Crystal  Symmetry  System  Functional  Calculated lowest direct band-gap energy E_dir [eV]  observed
MgGeN₂  P3m1  (0001)-plane biaxial strain: +0.8%  GW (G0W0 from PBEsol)  1.157  MgGeN2 (Pna21): band gap = 4.28 eV (film, optical transmittance)